First-principles data

According to PBE0, Sn substituting for Sb (site 1 of 2) in Bi2Sb2STe5 in Cm (1 in 6) has a calculated widest gap near the Fermi level of 0.336 eV and a calculated gap between filled and empty levels of 0.000 eV.
According to LDA, Rb<sub>2</sub>Ca<sub>2</sub>AsSb in P4mm, no. 99 (+1.5% biaxial strain in the (001) plane) has a calculated widest gap near the Fermi level of 1.278 eV and a calculated gap between filled and empty levels of 1.278 eV.
According to HSE06@PBE, an atomically thin sheet of PtTe<sub>2</sub> has a calculated widest gap near the Fermi level of 1.001 eV and a calculated gap between filled and empty levels of 1.001 eV.
At the revPBE level, Ga substituting for Mg (next to 1 Se and 3 Te) in Mg3SeTe2 in P63mc (1 in 18) shows a calculated widest gap near the Fermi level of 1.589 eV and a calculated gap between filled and empty levels of 0.000 eV.
At the HSE06@PBE level, Bi on the Ta site in Li<sub>2</sub>TaNbO<sub>6</sub> in Amm2, no. 38 (site fraction 1/4) (remark: doubtful) shows a calculated widest gap near the Fermi level of 2.941 eV.
According to PBE, Pb on the Al site in WZ AlAs (dopant: Pb, 25%) has a calculated widest gap near the Fermi level of 0.550 eV and a calculated gap between filled and empty levels of 0.000 eV. Experimentally, undoped AlAs (F-43m) has a band gap of 2.17 eV (300 K, indirect).
At the LDA level, CdZnS2 in P3m1 shows a calculated widest gap near the Fermi level of 1.323 eV and a calculated gap between filled and empty levels of 1.323 eV.
At the r²SCAN level, Zr on the Sc site in ScAlSb<sub>2</sub> in R3m, no. 160 (site fraction 1/7) shows a calculated widest gap near the Fermi level of 0.987 eV and a calculated gap between filled and empty levels of 0.000 eV.
At the PBEsol level, Ge on the P site in Zn<sub>2</sub>PI in R3m, no. 160 (site fraction 1/7) (remark: doubtful: the moment doesn't fit the electron count, so bands are partly filled on this k-mesh) shows a calculated widest gap near the Fermi level of 0.583 eV and a calculated gap between filled and empty levels of 0.000 eV.
According to PBEsol, neutral Li in an interstitial position in HfZrO<sub>4</sub> in P-4m2, no. 115 (24-atom host supercell) has a calculated widest gap near the Fermi level of 3.760 eV and a calculated gap between filled and empty levels of 0.000 eV.
At the HSE06 level, Mo on the Nb site in KLi<sub>4</sub>NbO<sub>5</sub> in P-1, no. 2 (site fraction 1/4) shows a calculated widest gap near the Fermi level of 2.361 eV, a calculated gap between filled and empty levels of 2.347 eV, a net spin moment of the cell of 1 μB and a largest spin moment on one atom of 0.446 μB.
At the r²SCAN level, C on the N site (next to 6 In) in ScInAlN<sub>3</sub> in P-3m1, no. 164 (site fraction 1/24) shows a calculated widest gap near the Fermi level of 0.630 eV and a calculated gap between filled and empty levels of 0.000 eV.
According to HSE06, P on the S site (site 1 of 3) in Hf<sub>2</sub>S<sub>3</sub>Se in P3m1, no. 156 (site fraction 1/12) has a calculated widest gap near the Fermi level of 0.823 eV and a calculated gap between filled and empty levels of 0.000 eV.
According to optB88-vdW, C substituting for N (next to 4 Ga) in Ga2AlN3 in P3m1 (under +4.5% of biaxial strain in the (0001) plane ({111} on the underlying cubic axes), 1 in 12) (remark: doubtful: the moment doesn't fit the electron count, so bands are partly filled on this k-mesh) has a calculated widest gap near the Fermi level of 1.643 eV and a calculated gap between filled and empty levels of 0.000 eV. Measurements on Ga2AlN3 (alloy, P63mc) find a band gap of 4.09 eV (film, photoluminescence peak).
At the B3LYP level, LiCuO in Cmme shows a calculated widest gap near the Fermi level of 2.893 eV and a calculated gap between filled and empty levels of 2.893 eV.
At the LAK level, alpha-LaS<sub>2</sub> shows a calculated widest gap near the Fermi level of 1.039 eV and a calculated gap between filled and empty levels of 1.039 eV.
According to PBE, GeSi<sub>5</sub>N<sub>8</sub> in I-4, no. 82 has a calculated widest gap near the Fermi level of 3.683 eV and a calculated gap between filled and empty levels of 3.683 eV.
According to r²SCAN, In5AlP6 in P-4m2 has a calculated widest gap near the Fermi level of 1.218 eV and a calculated gap between filled and empty levels of 1.218 eV.
According to HSE06@PBE, GaAlN<sub>2</sub> in P3m1, no. 156 has a calculated widest gap near the Fermi level of 3.990 eV and a calculated gap between filled and empty levels of 3.990 eV.
At the r²SCAN level, neutral Zn on the In site in InGaZnO<sub>4</sub> in Imma, no. 74 (28-atom host supercell) shows a calculated widest gap near the Fermi level of 1.927 eV and a calculated gap between filled and empty levels of 0.000 eV. As measured, undoped InGaZnO4 (R-3m) has a band gap of 3.27 eV (powder, optical gap).
According to r²SCAN, a neutral Ge vacancy defect (site 3 of 5) in SiGe<sub>5</sub>N<sub>8</sub> in Pm, no. 6 (28-atom host supercell) (remark: doubtful) has a calculated widest gap near the Fermi level of 1.155 eV.
According to HSE06, LaYNb<sub>2</sub>O<sub>8</sub> in C2, no. 5 has a calculated widest gap near the Fermi level of 5.255 eV and a calculated gap between filled and empty levels of 5.255 eV.
According to B3LYP, Cl on the O site in alpha-PbO2-type TiO<sub>2</sub> (site fraction 1/16) has a calculated widest gap near the Fermi level of 2.872 eV, a calculated gap between filled and empty levels of 1.333 eV, a net spin moment of the cell of 1 μB and a largest spin moment on one atom of 0.388 μB. Measurements on TiO2 (Pbcn) find a band gap of 3.18 eV (powder, nanostructure, valence-loss EELS and UV-VIS diffuse reflectance).
At the r²SCAN level, Pt on the Cr site in spinel CdCr<sub>2</sub>S<sub>4</sub> (dopant: Pt, 25%) (remark: doubtful: the moment doesn't fit the electron count, so bands are partly filled on this k-mesh) shows a calculated widest gap near the Fermi level of 0.766 eV and a calculated gap between filled and empty levels of 0.000 eV. Experimentally, undoped CdCr2S4 (spinel, Fd-3m) has an optical gap of 1.57 eV (optical measurements).
At the PBE0 level, BaThBr<sub>6</sub> in Pmma, no. 51 shows a calculated widest gap near the Fermi level of 4.722 eV and a calculated gap between filled and empty levels of 4.722 eV.
According to HSE06@PBE, Hf3ZrO8 in Pmm2 has a calculated widest gap near the Fermi level of 6.377 eV and a calculated gap between filled and empty levels of 6.377 eV.
At the HSE06 level, Cd on the Ga site in Sc<sub>2</sub>GaN<sub>3</sub> in P-3m1, no. 164 (site fraction 1/4) shows a calculated widest gap near the Fermi level of 1.696 eV and a calculated gap between filled and empty levels of 0.000 eV.
At the HSE06@PBE level, defect chalcopyrite ZnGa<sub>2</sub>S<sub>4</sub> shows a calculated widest gap near the Fermi level of 3.472 eV and a calculated gap between filled and empty levels of 3.472 eV.
At the PBEsol level, neutral Ga on the Al site in GaAl<sub>4</sub>As<sub>5</sub> in I-4, no. 82 (30-atom host supercell) shows a calculated widest gap near the Fermi level of 1.342 eV and a calculated gap between filled and empty levels of 1.342 eV.
According to LDA, S on the P site in a sheet of BP (site fraction 1/16) (remark: doubtful: the moment doesn't fit the electron count, so bands are partly filled on this k-mesh) has a calculated widest gap near the Fermi level of 0.873 eV and a calculated gap between filled and empty levels of 0.000 eV.
According to HSE06@PBE, a neutral Sn-on-Si antisite (next to 2 Ge and 2 Si) in Si4Ge3Sn in P1 (32-atom cell) has a calculated widest gap near the Fermi level of 0.787 eV and a calculated gap between filled and empty levels of 0.787 eV.
At the PBEsol level, Y on the La site in hexagonal La<sub>2</sub>O<sub>2</sub>S (site fraction 1/12) shows a calculated widest gap near the Fermi level of 2.949 eV and a calculated gap between filled and empty levels of 2.949 eV.